Calculated properties

| Compound | Symmetry | System | Theory | Remark | Result | observed |
|---|---|---|---|---|---|---|
| AuTa₈ | I4/mmm, #139 | - | PBEsol | - | elastic constant C33 283.8 GPa; elastic constant C44 89.76 GPa; isotropic Poisson ratio (VRH) 0.341; longitudinal sound speed in the polycrystalline material 4.254 km/s; transverse acoustic velocity vT in polycrystalline form 2.089 km/s; θD^el 268.8 K | - |
| Fr2AsCl5 | I4mm | - | r2SCAN+SOC | - | heat of formation -1.6 eV atom⁻¹ | - |
| HgCdS₂ | C2, #5 | - | HSE12 | - | calculated energy gap 1.9 eV | - |
| ZnCa₄O₅ | I4, #79 | - | r²SCAN | - | heat of formation -2.8 eV atom⁻¹ | - |
| AlAg₂Ba | R3̄m, #166 | - | AM05 | - | V/N 26 Å³/atom | - |
| CuCaN | P4₂/mmc, #131 | - | r2SCANh | - | calculated smallest valence-to-conduction band gap at the same k-point 1.255 eV | - |
| MgLiP | P6₃mc, #186 | - | r²SCAN | doubtful | conduction-band effective mass 0.52 m_e | - |
| dimanganese arsenide (Mn₂As) | P4/nmm, #129 | - | PBEsol | - | DOS within ~0.2 eV of EF 0.614 states/eV per atom; spin polarization near EF -27.32 %; largest local spin magnetic moment μ_spin 2.874 μ_B | ordered moment = 3.5 μB (for Mn, neutron powder diffraction) |
| Sn₂SiSe₆ | R3̄, #148 | in the Sn₂GeSe₆ lattice | LDA | without LO-TO splitting | highest Γ-point phonon frequency 353 cm⁻¹ | - |
| Cd₃ZnSSe₂Te | Cm, #8 | - | Stillinger-Weber (force field) | - | lowest zone-center optical phonon frequency (negative if imaginary) 66.40 cm⁻¹ | - |
| ZrTiNb2N2 | Pm | - | AM05 | - | calculated energy gap 0.0 eV | - |
| CdI2-type hafnium diselenide | - | -1% [0001] uniaxial strain | HSE06+D3(BJ) | - | calculated smallest valence-to-conduction band gap at the same k-point 2.193 eV | unstrained HfSe2 (1T, P-3m1): smallest direct gap = 2.02 eV (reflectivity) |
| RbKS5 | Cm | at 1.5 GPa | r²SCAN | - | unit-cell parameter a 8.641 Å; b lattice parameter 8.528 Å; lattice parameter c 6.475 Å; ρ 2.469 g/cm^3; average distance from each atom to its closest neighbor 2.372 Å; shortest center-to-vertex distance in the Rb coordination polyhedron 3.257 Å | - |
| Zn₂Hg₂CdSe₅ | R3m, #160 | +1.2% equibiaxial strain in (0001) | r2SCAN+D4 | - | ΔE vs. the undeformed cell 2.110 meV atom⁻¹; ⟨σ∥⟩ (tension positive) 1.064 GPa | - |
| BiTeF | P6₃mc, #186 | +2% equibiaxial strain in (0001) | PBE0-1/3+SOC | - | V/N 29 Å³/atom | - |
| BiCdCsBr₆ | P312, #149 | - | r²SCAN | without LO-TO splitting | highest Γ-point phonon frequency 160 cm⁻¹ | - |